First-principles data

* bismuth manganese nickel oxide (BiMn5Ni2O12) (space group Cm): PBE+U volume per atom 10.5 A^3/atom
* Ni4HfZrSi4 (space group Cmmm), -1% uniaxial strain along [010]: DFT-PBEsol volume per atom 13.3 A^3/atom
* Li2ZrTeO6 (space group R3): MACE-MPA-0+D3(BJ) (machine-learned potential) volume per atom 11.0 A^3/atom; vs measured: volume 10.69 Å³/atom (diffraction)
* AuCuI2 (space group P3m1): PET-OMat-S (machine-learned potential) volume per atom 31.2 A^3/atom
* gallium aluminum oxide (GaAlO3) (space group R3c): DFT-PBE volume per atom 9.5 A^3/atom
* lead hafnium titanium oxide (Pb2HfTiO6) (space group I4mm), under an applied pressure of 2.5 GPa: rev-vdW-DF2 volume per atom 13.2 A^3/atom
* gallium aluminum nitride (Ga5AlN6) (space group Cm): DFT-PBEsol volume per atom 11.2 A^3/atom
* simple cubic bismuth, under an applied pressure of 0.5 GPa: WC volume per atom 33.2 A^3/atom; vs measured: Bi (R-3m) at ambient pressure: volume 34.99 Å³/atom (4 K, diffraction)